Simulation summary

PBEsol predicts that tetragonal MgPt2In in P4/mmm, #123 has a lowest optical phonon at the zone centre (negative if imaginary) of 88.37 cm⁻¹, a resistivity from phonons at 300 K (in the basal plane) of 5.020 μΩ cm, a resistivity from phonons at 300 K (along c) of 2.478 μΩ cm, an electron-phonon coupling constant λ of 0.163 and an electrons' mean free path at 300 K of 35.66 nm.
AM05 predicts that hcp Ti (+1.2% biaxial strain in the (10-10) plane) has a lowest optical phonon at the zone centre (negative if imaginary) of 123.4 cm⁻¹.
PBEsol predicts that trigonal LaScN2 in P3m1, #156 has a lowest optical phonon at the zone centre (negative if imaginary) of -154.2 cm⁻¹.
PET-MAD-S 1.6 (machine-learned potential) predicts that W3Ge5As in C2 has a lowest optical phonon at the zone centre (negative if imaginary) of 97.24 cm⁻¹.
r²SCAN gives monoclinic PtPdIn in C2/m, #12 (+5.4% shear strain between [010] and [001]) a lowest optical phonon at the zone centre (negative if imaginary) of 67.91 cm⁻¹.
MACE-MPA-0+D3(BJ) (machine-learned potential) gives trigonal Mg2Al2S3Te2 in P-3m1, #164 (-2.4% biaxial strain in the (0001) plane, other dimensions held) a lowest optical phonon at the zone centre (negative if imaginary) of 30.96 cm⁻¹.
PBEsol predicts that tetragonal TaPt in P4/nmm, #129 has a lowest optical phonon at the zone centre (negative if imaginary) of 114.3 cm⁻¹, a resistivity from phonons at 300 K (in the basal plane) of 12.70 μΩ cm, a resistivity from phonons at 300 K (along c) of 27.02 μΩ cm, an electron-phonon coupling constant λ of 0.388 and an electrons' mean free path at 300 K of 8.620 nm.
WC predicts that tetragonal Na2AlGaS4 in I-42m, #121 has a lowest optical phonon at the zone centre (negative if imaginary) of 81.55 cm⁻¹.
r²SCAN gives rhombohedral CdSe in R3m, #160 a lowest optical phonon at the zone centre (negative if imaginary) of 31.57 cm⁻¹, a mean lattice thermal conductivity at 300 K of 7.327 W/(m K), a lattice thermal conductivity across the c axis at 300 K of 7.473 W/(m K), a lattice thermal conductivity along the c axis at 300 K of 7.034 W/(m K) and a mean lattice thermal conductivity at 300 K with a single isotope of each element of 7.502 W/(m K). As measured, CdSe (P63mc) has a thermal conductivity of 9 W/(m K) (295 K). As measured, CdSe (hexagonal, P63mc) has a thermal conductivity of 6.9 W/(m K) (single crystal, along c). As measured, CdSe (hexagonal, point group 6mm, P63mc) has a thermal conductivity of 6.2 W/(m K) (single crystal, in the basal plane, 293 K).
HSE06 gives Heusler NbCo2Al in Fm-3m, #225 (+1.6% biaxial strain in the (001) plane, other dimensions held) a lowest optical phonon at the zone centre (negative if imaginary) of 198.5 cm⁻¹.
r²SCAN gives cubic Tl2VF6 in Fm-3m, #225 (remark: doubtful: the cells may be in different spin or electronic states, so their differences needn't come from the stated change) a lowest optical phonon at the zone centre (negative if imaginary) of -793.3 cm⁻¹.
optPBE-vdW predicts that tetragonal FePd2Cu in P4/mmm, #123 has a lowest optical phonon at the zone centre (negative if imaginary) of 100.1 cm⁻¹.
PBEsol gives brookite (TiO2) (+0.8% uniaxial strain along [001]) a lowest optical phonon at the zone centre (negative if imaginary) of 118.9 cm⁻¹, a mean electronic relative permittivity of 7.051 and a long-wavelength refractive index (mean over directions) of 2.655. When unstrained TiO2 (brookite, Pbca) is measured, the refractive index is 2.586 (at 589 nm). When unstrained TiO2 (rutile, P42/mnm) is measured, the electronic permittivity is 7.33 (low temperature).
PBEsol predicts that Be2SnZn2S5 in Imm2 has a lowest optical phonon at the zone centre (negative if imaginary) of 24.62 cm⁻¹.
PBEsol predicts that Bi4S5Te in C2/m has a lowest optical phonon at the zone centre (negative if imaginary) of 25.27 cm⁻¹.
PBEsol predicts that rhombohedral ZnWF6 in R-3, #148 has a lowest optical phonon at the zone centre (negative if imaginary) of 110.0 cm⁻¹.